NaIn3 (Pm-3m), on the lattice of NaPb3 | LDA (remark: doubtful: the k-mesh, or the interpolation on it, may be too coarse) | density of electronic states g(E) within roughly 0.2 eV on either side of the Fermi level: 0.535 states/eV per atom
HfCoSi (#216), (110) plane strained biaxially by -2.25%, remaining dimensions unchanged | LDA | density of electronic states g(E) within roughly 0.2 eV on either side of the Fermi level: 1.692 states/eV per atom | Fermi velocity averaged over the Fermi surface: 1.624 10⁵ m/s | spin polarization near the Fermi level: -8.98 % | maximum spin magnetic moment on a single atom: 0.238 μB
Si5C4Ge (#160), 12 GPa | PBEsol (remark: doubtful: the cell's symmetry or starting geometry may have kept it from a lower structure) | density of electronic states g(E) within roughly 0.2 eV on either side of the Fermi level: 0.178 states/eV per atom
BaCo2As2 (#139), +3% (001) biaxial strain | PBEsol | density of electronic states g(E) within roughly 0.2 eV on either side of the Fermi level: 0.759 states/eV per atom | spin polarization near the Fermi level: 26.71 % | maximum spin magnetic moment on a single atom: 0.446 μB | E_strained − E_unstrained: 3.296 meV per atom | half-trace of the in-plane stress tensor (compression negative): 1.401 GPa
WTe2, two-dimensional (2D) nanosheet, ε_yy = +3%, other strain components zero, y in-plane and ⊥ shortest lattice vector | PBEsol | density of electronic states g(E) within roughly 0.2 eV on either side of the Fermi level: 0.201 states/eV per atom | E_strained − E_unstrained: 11.82 meV per atom | uniaxial stress (tension positive): 3.442 N/m
SnTe (#62) | LDA | density of electronic states g(E) within roughly 0.2 eV on either side of the Fermi level: 0.038 states/eV per atom | Hill shear modulus: 18.39 GPa | isotropic Young's modulus in the Voigt–Reuss–Hill (VRH) scheme: 46.17 GPa | VRH Poisson's ratio: 0.255; vs observed: SnTe (Fm-3m): shear modulus 19.7 GPa (ultrasonic pulse echo), Young's modulus 51.2 GPa (ultrasonic pulse echo), Poisson's ratio 0.267 (isotropic average of measured elastic constants)
CaPb2PSb (#156), keeping the CaCd2PSb lattice | LDA | density of electronic states g(E) within roughly 0.2 eV on either side of the Fermi level: 0.339 states/eV per atom
SrAg2Si2 (#139) | RPBE | density of electronic states g(E) within roughly 0.2 eV on either side of the Fermi level: 0.290 states/eV per atom
PbGe (#216), keeping the SnGe lattice | LDA (VWN) | density of electronic states g(E) within roughly 0.2 eV on either side of the Fermi level: 0.152 states/eV per atom | Fermi velocity averaged over the Fermi surface: 8.548 10⁵ m/s
Pt2Pd3RuSi3 (#6), -0.75% uniaxial strain parallel to [100] | r2SCAN | density of electronic states g(E) within roughly 0.2 eV on either side of the Fermi level: 0.384 states/eV per atom | E_strained − E_unstrained: 0.346 meV per atom | σ (uniaxial, tension positive): -1.017 GPa
Mn2NiAuSb2 (#160), 4 GPa | PBEsol | density of electronic states g(E) within roughly 0.2 eV on either side of the Fermi level: 0.320 states/eV per atom | spin polarization near the Fermi level: 10.21 % | maximum spin magnetic moment on a single atom: 3.800 μB
AgCuO4 (#38), 5 GPa | PBEsol | density of electronic states g(E) within roughly 0.2 eV on either side of the Fermi level: 0.704 states/eV per atom
AgMnO2 (#63), (001) plane strained biaxially by +3%, remaining dimensions unchanged | PBEsol (remark: doubtful) | density of electronic states g(E) within roughly 0.2 eV on either side of the Fermi level: 0.131 states/eV per atom | spin polarization near the Fermi level: 87.57 %
Ag5InSn2 (#25) | PBE | density of electronic states g(E) within roughly 0.2 eV on either side of the Fermi level: 0.289 states/eV per atom
AgAl (#65), 2.5 GPa | r2SCAN | density of electronic states g(E) within roughly 0.2 eV on either side of the Fermi level: 0.243 states/eV per atom | Fermi velocity averaged over the Fermi surface: 10.81 10⁵ m/s
NiCu2Al (R-3m), +2.25% uniaxial strain along [0001], other dimensions held | LDA | density of electronic states g(E) within roughly 0.2 eV on either side of the Fermi level: 0.617 states/eV per atom | Fermi velocity averaged over the Fermi surface: 4.440 10⁵ m/s